Computed values

crystal	space group	case	lab value	functional	remark	result
tetragonal barium aluminum niobate	P4/mmm, No. 123	-	-	MS2	-	theoretical width of the largest electronic gap close to E_F 0.512 eV; theoretical ε(lowest unoccupied) − ε(highest occupied) 0.512 eV
tetragonal SnBa₄P	P4/mmm, No. 123	(1 0 1) face, 9.1 Å film	-	r²SCAN+SOC	doubtful: it includes the strain energy of another functional's geometry	surface energy σ 0.35 J/m²
rhombohedral ordered W₁.₅Mo₁.₅Al	R32, No. 155	neutral aluminum on the molybdenum site, 32-atom cell	-	rev-vdW-DF2	-	D(E) averaged from about 0.4 eV below to about 0.4 eV above E_F 0.459 states/eV per atom
cubic AgLaMg₂	F-43m, No. 216	neutral magnesium on the lanthanum site, 64-atom cell	-	HSE06	-	D(E) averaged from about 0.4 eV below to about 0.4 eV above E_F 0.568 states/eV per atom
rhombohedral NbInO₃	R-3, No. 148	-	-	r²SCAN	-	theoretical energy band gap 0.70 eV
ilmenite-type calcium stannate	-	(10-11) face, 4.5 Å film	CaSnO3 (Pnma): ionisation energy = 8.305 eV (film, 12 nm, in situ UPS)	r²SCAN	-	VBM depth below vacuum 4.83 eV
cubic AlMo₂Ti	F-43m, No. 216	-	-	PBEsol	-	D(E) averaged from about 0.4 eV below to about 0.4 eV above E_F 0.897 states/eV per atom
Y2Ni4Ga3Si	P-4m2	-	-	SOGGA	-	D(E) averaged from about 0.4 eV below to about 0.4 eV above E_F 0.637 states/eV per atom
orthorhombic AlFeMgO₄	Imma, No. 74	-	-	HSE06	not the ground state	E_form -2.56 eV/atom
orthorhombic HfBaSe₃	Cmcm, No. 63	(0 0 1) face, 5.2 Å film	-	HISS	-	VBM depth below vacuum 5.47 eV
NbMo2Se6	-	neutral Se vacancy (next to 3 Mo) in a sheet, 27-atom cell, from the pure elements	-	r²SCAN	-	defect formation energy 2.99 eV
tetragonal BiNd₂Sb₃O₈I₂	I4mm, No. 107	-	-	PBEsol	-	maximum spin magnetic moment on a single atom 2.801 μB; mixing enthalpy with respect to P4/mmm NdBi₂O₄I and P4/mmm NdSb₂O₄I -7.984 meV atom⁻¹
orthorhombic MoTa₂Zr₂C₅	Imm2, No. 44	(0 1 0) face, 4.5 Å film	-	PET-OMat-S (machine-learned potential)	-	surface energy σ 1.39 J/m²
hexagonal Sn₂Zn₃CuPt	P6₃/mmc, No. 194	neutral zinc on the tin site, 42-atom cell	-	r²SCAN	-	D(E) averaged from about 0.4 eV below to about 0.4 eV above E_F 0.243 states/eV per atom
triclinic Sn₅Pt₅Nb₄	P1, No. 1	aluminum at the platinum position (7-fold site), 1 in 10	-	PBEsol	-	total spin magnetic moment of the cell 0.958 μB; maximum spin magnetic moment on a single atom 0.268 μB
orthorhombic InSc₂N	Cmcm, No. 63	(0 0 1) face, 11.2 Å film	-	PBEsol	-	vacuum work function 3.39 eV